Q: What does vdW-DF-cx give for Hg₃AsS₄Br (P6₃mc)?
A: The lattice constant a is 7.471 Å and the lattice constant c is 9.171 Å.
As measured, Hg3AsS4Br (P63mc) has a = 7.43, c = 9.364 Å (hexagonal).

Task: estimate the PBE result for Ru₄PrP₁₂ (Im3̄).
Answer: elastic constant C33 294 GPa, elastic constant C44 102 GPa and elastic constant C66 102 GPa

Task: estimate the PBE+D3 result for MgCaSiO₄ olivine.
Answer: elastic constant C33 221 GPa, elastic constant C44 60.6 GPa and elastic constant C66 49.0 GPa

Task: estimate the vdW-DF-cx result for ZrSeS (P3m1).
Answer: theoretical band gap 0.4 eV
Experiment gives ZrSeS (alloy, P-3m1) a band gap of 1.32 eV (optical absorption).

Q: What does revPBE give for pyrite-type NiS₂?
A: The isotropic shear modulus is 48.6 GPa, the isotropic Young's modulus is 122 GPa, the isotropic Poisson's ratio is 0.257, the elastic constant C11 is 139 GPa, the elastic constant C12 is 56.3 GPa and the elastic constant C13 is 56.3 GPa.

Task: estimate the revPBE result for Heusler AlVMn₂.
Answer: formation energy -0.3 eV per atom

Q: What does BEEF-vdW give for K₂Si₄O₉ wadeite?
A: The theoretical least direct gap is 5.17 eV.

Q: What does QSGW with the vertex give for rock-salt SrSe (Fm-3m) (on the r2SCAN+rVV10 structure)?
A: The theoretical band gap is 4.1 eV.
In experiments on it, the band gap is 3.81 eV (NaCl type, single crystal, 2 K, indirect, X conduction band to Gamma valence band).